Formula, Symmetry, System, Method, Remark, Result, observed
ZrHfO4 (zirconium hafnium oxide), P-3m1, -, DFT-LDA, -, cell volume per atom 13 Å³ per atom, -
anatase TiO2, I4_1/amd, +2% uniaxial strain along [001], GFN1-xTB (tight binding), without LO-TO splitting, highest Γ-point phonon frequency 542 cm⁻¹, "unstrained TiO2 (anatase, I41/amd): highest zone-centre phonon = 639 cm⁻¹ (powder, Raman)"
AlInN2 (aluminum indium nitride), R-3m, -, GGA-PBE, -, bulk modulus B0 198 GPa, -
Zr2CoAuSn2, R3m, -, PW91, doubtful: it includes the strain energy of another functional's geometry, formation energy -0.6 eV atom⁻¹, -
In2PSb, P-4m2, -, MACE-MPA-0+D3(BJ) (machine-learned potential), -, arithmetic mean of the Voigt and Reuss shear moduli 18.46 GPa; Hill-averaged Young's modulus 49.67 GPa; elastic stiffness c11 84.09 GPa; elastic stiffness c12 33.84 GPa; elastic stiffness c13 45.80 GPa; elastic stiffness c33 64.51 GPa, -
cubic GaAs, -, -1.2% biaxial strain in the (110) plane, r²SCAN, -, computed Eg 1.0 eV, "unstrained GaAs (sphalerite, F-43m): band gap = 1.43 eV (at Γ)"
GaAlN2 (gallium aluminum nitride), Pmn2_1, -, GGA-PBE, -, cell volume per atom 11 Å³ per atom, -
Mn3FeSn2O8 (manganese iron tin oxide), C2/m, -, PBE+U, -, "computed band gap on the k-point mesh, which may exceed the true gap (0 if below 0.1 eV) 0.11 eV", -
Zr4PtZn intermetallic, C2/m, "+3% uniaxial strain along [100], other dimensions held", PET-OMat-S (machine-learned potential), -, "E_strain 7.446 meV per atom; σ (uniaxial, tension positive) 3.801 GPa", -
RuCo2IrSi8 (ruthenium cobalt iridium silicide), Pmmm, at 12 GPa, GGA-PBEsol, -, "length of lattice vector a 3.674 Å; b-axis length 5.717 Å; c lattice constant 7.384 Å; mass per unit volume 6.807 g/cm³; average nearest-neighbor distance 2.277 Å; ⟨dNN⟩ (Ir site, 8-fold coordination) 2.424 Å", -
NbW, Pm-3m, at 12 GPa, PET-MAD-S 1.6 (machine-learned potential), -, enthalpy difference with respect to the Cmmm structure 35.00 meV per atom, -
ScGe2SbSe5, P3m1, -, rev-vdW-DF2, -, length of lattice vector a 3.961 Å; c lattice constant 15.98 Å; mass per unit volume 5.406 g/cm³; average nearest-neighbor distance 2.745 Å; shortest Ge–X distance (X in the first shell) 2.750 Å; longest center-to-vertex distance in the Ge coordination polyhedron 2.899 Å, -